Formula; Space group; Case; Method; Remark; Result; experiment
GaAl7O12; No. 148; aluminum-site vacancy, 18f (0.0, 0.5, 0.15); r²SCAN with HSE06 band edges; -; "unpaired-spin count for q = -2 1; unpaired-spin count for q = -3 0.00"; -
orthorhombic LaTaO4; -; interstitial lanthanum; HSE06 hybrid DFT; The perfect crystal gains by a distortion that a defect or a carrier set off in another calculation, so it is probably unstable at 0 K, and these numbers are for the undistorted form; "ε(3+/2+) − Ev 4.52 eV; Ec − ε(3+/2+) 0.44 eV"; -
YSc3O(001) slab; No. 14; terminated by 0.5 Y (out of YSc), with Y0.5Sc (out of YSc), Sc2O, Sc2O, YSc, YSc and Sc2O beneath; r2SCAN meta-GGA; -; surface relaxation Δz of the outer Y atoms (relative to the slab center, outward positive) -0.11 Å; -
Ge2ON2; No. 36; aluminum replacing germanium; HSE06 hybrid DFT; further charges may be stable; "ε(0/1−) − Ev 1.02 eV; Ec − ε(0/1−) 3.41 eV"; -
CuAlBr4; No. 112; selenium replacing bromine; r²SCAN+rVV10 with HSE06 band edges; further charges may be stable; emission FWHM at 300 K for electron capture in charge state 0 0.30 eV; -
LiSr3IrO6(001) slab; No. 15; Sr-terminated, with O beneath, from the bulk band edges; HSE06 hybrid DFT; -; electron affinity χ 1.39 eV; -
PbB4O7; No. 31; hydrogen at an interstitial site; HSE06 hybrid DFT; -; "ε(1+/1−) − Ev 4.15 eV; Ec − ε(1+/1−) 1.48 eV"; -
BaAgSn3(101) slab; No. 107; terminated by a half-occupied layer of Ba, with Sn and Sn beneath; r2SCAN meta-GGA; -; electron work function 2.92 eV; -
Zr5Pb3S; No. 193; dilute-limit Mn incorporation; r2SCAN meta-GGA; "it replaces S; with a chemical potential of -3.92 eV for the replaced atom"; solution energy E_sol (elemental solute reference) 0.16 eV; -
K3PaSn2S6; C2/m; W on Pa's site; r²SCAN+rVV10 with HSE06 band edges; -; "ε(1+/0) − Ev 0.84 eV; Ec − ε(1+/0) 1.22 eV; ε(0/1−) − Ev 1.08 eV; Ec − ε(0/1−) 0.98 eV; ε(1−/2−) − Ev 1.33 eV; Ec − ε(1−/2−) 0.73 eV"; -
MgZnSnF6(10-10) slab; No. 149; terminated by a half-occupied layer of SnF2, with Mg beneath, from the bulk band edges; HSE06 hybrid DFT; -; ionization energy 6.84 eV; -
NdBi2O4I; No. 123; praseodymium replacing neodymium, Δμ at the growth limit of lowest defect ΔHf; r²SCAN with HSE06 band edges; -; "energy of formation for net charge +2 with the electron chemical potential at the VBM 0.66 eV; energy of formation for net charge 0 with the electron chemical potential at the VBM -0.03 eV"; -
CaZn2; P63/mmc; dilute Mn solute; r2SCAN meta-GGA; "it replaces Zn; with a chemical potential of -0.34 eV for the replaced atom"; solution energy E_sol (elemental solute reference) 0.17 eV; -
Co2Ge; No. 62; dilute-limit S incorporation; r2SCAN meta-GGA; "it replaces Ge; with a chemical potential of -0.21 eV for the replaced atom"; solution energy E_sol (elemental solute reference) 0.02 eV; -
BaNi2P2; No. 139; -; r2SCAN meta-GGA; -; mean atomic volume 18.4 A^3/atom; -
Al0.746Cu0.254; No. 225; randomly substituted solid solution; r2SCAN meta-GGA; -; "average first-neighbour Cu–Cu interatomic distance 2.76 Å; ⟨dNN(Cu–Al)⟩ 2.70 Å; average first-neighbour Al–Al interatomic distance 2.78 Å"; -
Lu(OH)2Br; No. 11; -; r²SCAN+rVV10; -; formation energy from the elements -2.18 eV per atom; -
RbGd2CuS4(001) slab; No. 63; S-terminated, with Gd beneath, from the bulk band edges; HSE06 hybrid DFT; -; ionization energy 5.64 eV; -
ilmenite-type CaSnO3(0001) slab; -; Ca-terminated, with 3 O beneath, from the bulk band edges; HSE06 hybrid DFT; -; ionization energy 5.15 eV; CaSnO3 (Pnma): ionisation energy = 8.305 eV (film, 12 nm, in situ UPS)
La2Mn2O3Se2(101) slab; No. 139; MnO-terminated, with La beneath, from the bulk band edges; HSE06 hybrid DFT; -; ionization energy 3.76 eV; -
C14 Laves phase TiFe2(0001) slab; No. 194; Fe-terminated, with Ti beneath; r2SCAN meta-GGA; -; electron work function 3.66 eV; -
CdZn2Te3; No. 9; aluminum replacing zinc, 4a site, fractional coordinates 0.0, 0.42, 0.0, growth limit where the defect forms most readily; r²SCAN+rVV10 with HSE06 band edges; -; ΔHf (EF = E_VBM + Eg/2) 0.11 eV; -
Sr2Sn(Se4)(OH)6·6H2O(010) slab; No. 2; H-terminated, with a half-occupied layer of O and H beneath, from the bulk band edges; r²SCAN+rVV10; -; electron affinity χ 4.09 eV; -
Ca5P8; No. 12; sulfur replacing phosphorus, atomic position 4i: 0.28, 0, 0.74; HSE06 hybrid DFT; -; "ε(1+/1−) − Ev 1.43 eV; Ec − ε(1+/1−) 0.45 eV"; -